| Compound | Space group | System | Method | Remark | Result | experiment |
|---|---|---|---|---|---|---|
| CaGe₁₋ₓSnₓ (x = 0.5) | No. 63 | disordered solid solution | r²SCAN | - | ΔEf -0.73 eV per atom | - |
| GeAs₂O₇ | No. 2 | (010) surface, a half layer of Ge termination above O | r²SCAN | - | perpendicular relaxation of the outermost germanium atoms away from the slab's central plane -1.39 angstrom | - |
| Hf2TiS6 | C2/m | interstitial Ti | HSE | further charges may be stable | (+4/+3) level relative to the valence band maximum 1.23 eV; (+4/+3) level's depth below the conduction band minimum 0.08 eV; (+3/+2) level relative to the valence band maximum 1.26 eV; (+3/+2) level's depth below the conduction band minimum 0.04 eV; (+2/+1) level relative to the valence band maximum 1.29 eV; (+2/+1) level's depth below the conduction band minimum 0.02 eV | - |
| Zn₂AlO₂N | No. 36 | point defect C_O | HSE | further charges may be stable | (+4/+3) level relative to the valence band maximum 1.12 eV; (+4/+3) level's depth below the conduction band minimum 2.20 eV; (+3/0) level relative to the valence band maximum 1.50 eV; (+3/0) level's depth below the conduction band minimum 1.81 eV; (0/-1) level relative to the valence band maximum 2.15 eV; (0/-1) level's depth below the conduction band minimum 1.16 eV | - |
| Ba₃As₁₄ | No. 14 | (010) surface, a half layer of BaAs₂ termination above As, As, As, Ba, As, 2 As, 2 As, As, Ba, As, As, As and BaAs₂, from the bulk band edges | HSE | - | E_vac − E_CBM 2.31 eV | - |
| BiSbS₃ | No. 62 | - | r2SCAN+rVV10 | - | nearest-neighbour Sb–S distance 2.47 angstrom; nearest-neighbour Bi–S distance 2.65 angstrom | - |
| Y₅Ge₃C | No. 193 | point defect V_C[0], C-rich limit | r²SCAN | Another defect let the crystal relax to a form that is 5 meV per atom lower, so the crystal may be unstable, though in a metal so small a gain may come from the sampling of k-points | defect formation enthalpy ΔHf -0.91 eV | - |
| Ho₂FeC₄ | No. 72 | (110) surface, Ho termination above C | r²SCAN | - | mean tensile surface stress (τ11 + τ22)/2 2.0 N/m | - |
| Sr5Mo2N7 | P-1 | (001) surface, ending in Mo over N, from the bulk band edges | r²SCAN | - | ionization potential (IP) 3.57 eV | - |
| Ta₂PdS₆ | No. 12 | - | r2SCAN+rVV10 | - | calculated bandgap 0.00 eV | Ta2PdS6 (C2/m): band gap 0.82 eV (nanostructure, 3 layers) |
| NpHBr₅ | No. 15 | - | r2SCAN+rVV10 | - | net magnetic moment of the monolayer 3 μB per formula unit; vertical distance between the top and bottom atoms of a layer 4.06 angstrom; d_interlayer (bulk) 6.60 angstrom; shortest interatomic distance between layers 3.74 angstrom | - |
| SrGa₂As₂ | No. 10 | (101) surface, Sr termination above Ga, from the bulk band edges | r²SCAN | - | E_vac − E_CBM 2.31 eV | - |
| Ca₂Pd₅Cu₂In | No. 127 | dilute solid solution of zirconium | r²SCAN | it replaces Ca | E_sol at the solubility limit 0.98 eV; ΔV on adding the solute -5.8 Å³ per solute atom | - |
| Y0.75Bi0.25VO4 | I41/amd | random alloy | HSE | - | calculated band gap including spin-orbit coupling 4.13 eV | - |
| Cu₂ZnGeTe₃S | No. 8 | (110) surface, a half layer of Te termination above Zn and, on the other side, a half layer of Te termination above Cu | r2SCAN+rVV10 | - | mean surface energy γ 0.65 J m-2; half the trace of the mean surface stress tensor (tensile positive) 0.5 N/m | - |
| Al₂Sn(BO₃)₂F₂ | No. 141 | point defect Mg_Al | r2SCAN with HSE06 band edges | further charges may be stable | unpaired-spin count for q = 0 1; unpaired-spin count for q = -1 0.00 | - |
| ZrSiO4 | I41/amd | La on Zr's site next to interstitial H | HSE | - | (+2/0) level relative to the valence band maximum 0.14 eV; (+2/0) level's depth below the conduction band minimum 6.32 eV; (0/-2) level relative to the valence band maximum 4.98 eV; (0/-2) level's depth below the conduction band minimum 1.47 eV | - |
| 3C-silicon carbide | No. 216 | point defect Nb_Si | r2SCAN with HSE06 band edges | further charges may be stable | unpaired-spin count for q = +1 0.00; unpaired-spin count for q = 0 1 | - |
| Nb₃VSn₂C₂ | No. 156 | (101̄0) surface, Sn (out of Nb₂Sn) termination above NbV (out of NbVSn) and 2 C | r²SCAN | - | vacuum work function 3.75 eV | - |
| YIrAl | No. 62 | point defect V_Ir[0], Ir-rich limit | r²SCAN | - | defect formation enthalpy ΔHf 2.54 eV | - |
| RbZn(HSeO3)2Cl | P2/c | O vacancy, site 4g at 0.03 0.22 0.93 | DD-RSH-CAM | further charges may be stable | (+2/+1) level relative to the valence band maximum 3.07 eV; (+2/+1) level's depth below the conduction band minimum 4.98 eV; (+1/0) level relative to the valence band maximum 3.55 eV; (+1/0) level's depth below the conduction band minimum 4.49 eV | - |
| In2Ta3Cl9 | C2/m | Ta vacancy, site 8j at 0.13 0.4 0.14 | r2SCAN+rVV10 with HSE06 band edges | further charges may be stable | E_ZPL (electron capture, initial charge -1) 1.06 eV; relaxation energy for electron capture in charge state -1 0.36 eV; ⟨ħω⟩ (e⁻ capture, initial q = -1) 29 meV; lower-bound Huang-Rhys factor for capture of an electron by the defect with charge -1 12.5; classical barrier height Eb for radiationless electron capture at defect charge -1 0.34 eV; peak photon energy emitted if electron capture by the -1 charge state is radiative 0.70 eV | - |
| FeSeS | No. 31 | (001) surface, Se termination above Fe | r²SCAN | - | vacuum work function 5.54 eV | - |
| CsSbS2 | P21/c | (010) surface, ending in S over Sb | r2SCAN+rVV10 | - | calculated surface electronic gap 1.96 eV | - |
| BaMnSbF | No. 129 | (100) surface, BaMnSbF termination above BaMnSbF, from the bulk band edges | r2SCAN+rVV10 | - | E_vac − E_CBM 2.49 eV | - |
| anticotunnite lithium oxide | - | - | r²SCAN | - | mean atomic volume 7.6 Å³ per atom | Li2O (Fm-3m): volume 8.22 Å³/atom (diffraction) |
| Sr₂NbO₃N | No. 63 | (110) surface, a half layer of O termination above O, from the bulk band edges | HSE | - | E_vac − E_CBM 3.17 eV | - |
| Ag₂ZnSiSe₄ | No. 82 | point defect V_Si, under the most favorable growth conditions for the defect | r2SCAN with HSE06 band edges | further charges may be stable | defect formation enthalpy with the Fermi energy at midgap 2.18 eV | - |
| AgTaS3 | Cmcm | (011) surface, ending in half a plane of S over S | r²SCAN | - | mean tensile surface stress (τ11 + τ22)/2 1.6 N/m | - |
| Ga₅P₃Se₃ | No. 25 | point defect Se_Ga, Wyckoff position 2h (0.5, 0.16, 0.5) | r2SCAN with HSE06 band edges | further charges may be stable | unpaired-spin count for q = +1 0.00; unpaired-spin count for q = 0 1; unpaired-spin count for q = -1 0.00; unpaired-spin count for q = -3 0.00 | - |
| UCl₂F | No. 63 | - | r2SCAN+rVV10 | - | nearest-neighbour U–F distance 2.31 angstrom; nearest-neighbour U–Cl distance 2.90 angstrom | - |
| CrThS₃ | No. 62 | (100) surface, 2 S termination above Th and S | r²SCAN | - | sphere-integrated magnetic moment of the topmost chromium atoms 3.26 Bohr magnetons | - |